Cl$_6$LaPr (space group P$\bar{6}$), +0.8% biaxial strain in the (0001) plane by HSE06 => computed band gap 4.52 eV
ordered Si$_{0.5}$Sn$_{0.5}$ (space group Fm$\bar{3}$m) by PET-OMAD-S (machine-learned potential) => shear modulus (Hill average) 28.56 GPa, Young's modulus (Hill average) 75.79 GPa, energy relative to the Pmm2 structure 123.8 meV/atom, Poisson's ratio (Hill average) 0.327, longitudinal speed of sound in a polycrystal 4.442 km/s, transverse speed of sound in a polycrystal 2.253 km/s
Al$_2$BiLaO$_6$ (space group I$\bar{4}$2m), -1.5% uniaxial strain along [001] by PBEsol (remark: doubtful) => hole mass (harmonic mean over directions) 1.518 m_e
ordered Sn$_{0.625}$Si$_{0.375}$ (space group Cm) by r2SCAN => formation energy 0.16 eV per atom
MgOSSr (space group R3m), at 12 GPa by PET-MAD-S 1.6 (machine-learned potential) => volume 15.6 Å³ per atom
InO$_3$Sc (space group R32) by PBEsol => density 5.649 g/cm³, mean distance to the nearest neighbour 2.096 Å, lattice constant a 5.408 Å, lattice constant c 14.47 Å, mean distance from the Sc site to its 6 nearest neighbours 2.129 Å
MnRhSi (space group Pnma) by PBE => volume 13.8 Å³ per atom
BiHgS$_2$ (space group P3m1) by r2SCAN+rVV10 => density of states within about 0.2 eV of the Fermi level 0.408 states/eV per atom, mean Fermi velocity 4.456 10⁵ m/s
Mg$_2$N$_4$SiSn (space group I$\bar{4}$) by PET-OMat-S+D3(BJ) (machine-learned potential) => volume 12.2 Å³ per atom
Zr2TiSnTe8 (space group P2/m), +3% uniaxial strain along [100], other dimensions held by LDA => density of states within about 0.4 eV of the Fermi level 0.444 states/eV per atom, energy relative to the unstrained cell 2.947 meV/atom, uniaxial stress, positive in tension 1.081 GPa
MoWTe4 (space group C2/m), +3.6% uniaxial strain along [010], other dimensions held by rev-vdW-DF2 => mean distance to the nearest neighbour 2.732 Å, shortest distance from W to its first shell of neighbours 2.731 Å, longest distance from W to its first shell of neighbours 2.756 Å
Ge$_4$Si$_4$TaTi$_3$ (space group C2) by PET-OMat-S (machine-learned potential) => bulk modulus 135 GPa
rock-salt ZrN (space group Fm-3m), +3% uniaxial strain along [001] by PET-MAD-S 1.6 (machine-learned potential) => energy relative to the unstrained cell 13.58 meV/atom, uniaxial stress, positive in tension 11.42 GPa
zinc-blende beryllium oxide by PET-OMAD-S (machine-learned potential) => volume 6.9 Å³ per atom [experiment: BeO (P63mc): volume 6.90 Å³/atom (diffraction)]
MnTiZr (space group Imma) by SevenNet-0 (machine-learned potential) (remark: doubtful: it relaxed to a cell whose proportions differ from the given one's by over 8%; without LO-TO splitting) => highest zone-center phonon frequency 228 cm⁻¹
Fe$_2$Mn$_2$NiPd (space group Cm), on the lattice of Fe2Pt2PdNi by LDA (remark: doubtful) => density of states within about 0.2 eV of the Fermi level 1.665 states/eV per atom, spin polarisation near the Fermi level 9.11 %, largest spin moment on one atom 2.616 μB